Computed values

We ran LDA on CoPtSi in F-43m and found that its K_0 is 238 GPa.
We ran r²SCAN on NaHf₂N₃ in P-3m1 (under biaxial strain of -0.5% in the (0001) plane) and found that its volume is 12 Å³ per atom.
We ran PET-MAD-S 1.6 (machine-learned potential) on delta-AuSn in P6₃/mmc (+1% uniaxial deformation along [0001]) and found that its softest optical mode frequency at q = 0 (negative if unstable) is 48.97 cm^-1.
We ran PBEsol on Au3AgCu2 in P4/mmm and found that its K_0 is 163 GPa.
We ran HSE06 on W₂V₃MoCr₂ in I4mm and found that its polycrystalline longitudinal sound velocity is 5.861 km/s, its isotropic aggregate V_S is 2.761 km/s and its Debye temperature from elastic wave velocities is 388.2 K.
We ran PET-OMat-S (machine-learned potential) on Ta₅NbC₄ in P4/m and found that its K_0 is 266 GPa.
We ran vdW-DF3-opt1 on TiS in P6₃/mmc and found that its volume is 14 Å³ per atom. In experiments on TiS (P63/mmc), the volume is 15.18 Å³/atom (diffraction).
We ran r²SCAN on Cs₂KInBr₂Cl₂ in P2/m and found that its enthalpy of formation is -1.8 eV/atom.
When ZrSiC₂ in P3m1 is calculated with SOGGA11 (remark: doubtful), the static relative permittivity is 22.
We ran HSE06 on 27R-SiC (+2% axial strain along [0001] at fixed cross-section) and found that its calculated min. direct gap is 4.219 eV. In the lab, unstrained SiC (cubic, F-43m) shows a smallest direct gap of 6.0 eV (300 K).
We ran MACE-MPA-0 (machine-learned potential) on K₂AgOBr in P4/mmm and found that its enthalpy of formation is -1.2 eV/atom.
When CaIn₂PbBr₆ in R3 (-3% uniaxial deformation along [0001]) is calculated with r2SCAN+SOC, the strain energy is 0.932 meV/atom and the σ (uniaxial, tension positive) is -0.267 GPa.
When In₄Al₄PAs₇ in R3m is calculated with r²SCAN, the directionally averaged hole effective mass (harmonic mean) is 0.231 m_0.
When NbCoPdSi₂ in I-4m2 is calculated with HSE12, the electronic DOS in a window of about ±0.2 eV centered on the Fermi energy is 0.140 states/eV per atom, the spin polarisation of the electronic states near the Fermi level is -9.34 % and the largest local spin magnetic moment μ_spin is 1.764 μB.
When V₃SnN in Pm-3m is calculated with HSE06, the softest optical mode frequency at q = 0 (negative if unstable) is 173.5 cm^-1.
When K₂CaPbBr₆ in R3 is calculated with PBEsol, the K_0 is 21 GPa.
When PdPbF₆ in R-3 (under biaxial strain of -1% in the (0001) plane) is calculated with r²SCAN, the strain energy is 0.271 meV/atom and the average of the two in-plane principal stresses (tension taken as positive) is -0.288 GPa.
We ran PBEsol on SrSeF₆ in C2/m and found that its calculated bandgap energy is 4.6 eV.
When kesterite-type Cu₂ZnGeS₄ (under biaxial strain of +1% in the (100) plane) is calculated with r²SCAN, the strain energy is 1.176 meV/atom and the average of the two in-plane principal stresses (tension taken as positive) is 1.006 GPa.
We ran LDA on In₂GaAlSb₄ in I-4 and found that its K_0 is 51 GPa.
We ran BEEF-vdW on Zn₂OS in I-42d and found that its enthalpy of formation is -1.1 eV/atom.
When Li₂Be₂PSb in P4mm (same cell size and shape as Li₂Be₂PAs) is calculated with HLE17, the calculated bandgap energy is 1.0 eV.
When BaAgGa₃ in I4mm (biaxially strained by +2.4% in the (001) plane, cell otherwise fixed) is calculated with optB88-vdW, the electronic DOS in a window of about ±0.2 eV centered on the Fermi energy is 0.466 states/eV per atom, the strain energy is 8.556 meV/atom and the average of the two in-plane principal stresses (tension taken as positive) is 2.168 GPa.
When MgNi₂Al in P4/mmm is calculated with BEEF-vdW, the electronic DOS in a window of about ±0.2 eV centered on the Fermi energy is 0.558 states/eV per atom and the ⟨v_F⟩ is 5.137 10⁵ m/s.